First-principles data

At the HSE06 level, LaIr2B2 in Fddd shows a computed band gap of 0.0 eV. According to r2SCAN, Ru2Pt3Ag in P4/mmm (on the lattice of Ru2Ni3Ag) has a mean distance to the nearest neighbour of 2.576 Å and a mean distance from the Pt site to its 12 nearest neighbours of 2.613 Å. According to SevenNet-l3i5 (machine-learned potential), Cd4MgSe5 in R-3m has a shear modulus (Hill average) of 27.57 GPa, a Young's modulus (Hill average) of 72.34 GPa, an elastic constant C11 of 101.7 GPa, an elastic constant C12 of 45.18 GPa, an elastic constant C13 of 45.76 GPa and an elastic constant C33 of 100.4 GPa. According to PBEsol, Be2SnGeAs4 in I-4 (under biaxial strain of +1% in the (001) plane) has an energy relative to the unstrained cell of 1.616 meV/atom and a mean in-plane stress, positive in tension of 1.232 GPa. According to r2SCAN, Ta3WSi2 in Fmm2 has a phonon-limited resistivity at 300 K of 45 μΩ cm. At the PBEsol level, Li2AlGaSe4 in I-4 shows an electron effective mass of 0.26 electron masses. At the SCAN level, Li2BaP2 in I4/mmm shows a volume of 20 Å³ per atom. At the r²SCAN+SOC level, Rh2CuV in Fm-3m (on the lattice of Rh2CuPb) shows a computed band gap of 0.0 eV. According to BLYP, ScTiAu4Al2 in P4/mmm has a formation energy of -0.6 eV per atom. According to PET-MAD-S 1.6 (machine-learned potential), TiPtSi in P-62m has a lowest optical phonon at the zone centre (negative if imaginary) of 66.71 cm⁻¹. According to r²SCAN+rVV10, BP in P-6m2 (uniaxially strained by -3% along [1-100], zero transverse strain) has a computed band gap of 0.8 eV. When unstrained BP (zinc blende, F-43m) is measured, the band gap is 2.0 eV. At the r2SCAN level, InGaP2 in Cmmm (remark: without LO-TO splitting) shows a highest zone-center phonon of 379 cm⁻¹. When InGaP2 (alloy, F-43m) is measured, the highest zone-centre phonon is 372 cm⁻¹ (infrared transmission). At the SevenNet-l3i5 (machine-learned potential) level, TaMn3Ge2C2 in P3m1 shows a bulk modulus of 177 GPa. According to PET-OMat-S (machine-learned potential), Li2Ga2Se3Te in C2 (under biaxial strain of +2% in the (010) plane) has a volume of 26 Å³ per atom. According to PBE0, In2O3 in C2/m (+1.5% uniaxial strain parallel to [100]) has a computed band gap of 2.8 eV. Experimentally, unstrained In2O3 (cubic, Ia-3) has a band gap of 2.8 eV (direct). According to PBEsol, In2Ga3BSb6 in Pmm2 has a transverse speed of sound in a polycrystal of 2.140 km/s and an elastic Debye temperature of 232.8 K. At the PBEsol level, V2Ag3 in I4/mmm shows a lowest optical phonon at the zone centre (negative if imaginary) of 74.13 cm⁻¹. According to r2SCAN, AlVO4 in F-43m (+1% biaxial strain in the (001) plane) has a volume of 21 Å³ per atom. At the HSE06 level, CsNaHgO2 in I4mm shows a formation energy of -0.9 eV per atom. At the DD-r²SCANH level, β-Ga2O3 in C2/m (-1.5% biaxial strain in the (010) plane) shows a computed band gap of 5.7 eV. In the lab, unstrained Ga2O3 (beta, monoclinic, C2/m) shows a band gap of 4.6 eV (powder, 300 K, diffuse reflectance). At the r2SCAN level, NaCdPO4 in I-4 (under biaxial strain of +3% in the (100) plane) shows a static dielectric constant of 6. At the SevenNet-l3i5 (machine-learned potential) level, MoCu2Al in P2/m shows a formation energy of 0.1 eV per atom. At the PBEsol+SOC level, CrPd2 in Fmmm shows a magnetic moment of 0.0 μB per atom. At the MS-PBEl level, RbF2 in I4/mmm shows a density of states within about 0.2 eV of the Fermi level of 1.683 states/eV per atom and a mean Fermi velocity of 0.639 10⁵ m/s. According to M08-SO, Ga2B4As3Sb3 in P3m1 has a computed band gap of 3.0 eV. At the Stillinger-Weber (force field) level, Cd4Zn2SeS3Te2 in C2 (-4.5% biaxial strain in the (001) plane) shows a lowest optical phonon at the zone centre (negative if imaginary) of 77.42 cm⁻¹. According to PBEsol, Ga2Se3 in I41md (under biaxial strain of +1.2% in the (001) plane) (remark: without LO-TO splitting) has a highest zone-center phonon of 297 cm⁻¹. At the PBEsol level, K2HfTaO6 in Fm-3m (remark: without LO-TO splitting) shows a highest zone-center phonon of 862 cm⁻¹. At the r2SCAN level, Tl2SiCl6 in Fm-3m shows a hole mass (harmonic mean over directions) of 0.872 m_e. According to PBEsol, KN3 in P4/mmm has an elastic constant C44 of -0.34 GPa. According to PET-MAD-S 1.6 (machine-learned potential), In2GaAsSb2 in P-4m2 has a formation energy of -0.3 eV per atom. According to PBEsol, Sr2TiPbO6 in Fm-3m (remark: without LO-TO splitting) has a highest zone-center phonon of 795 cm⁻¹.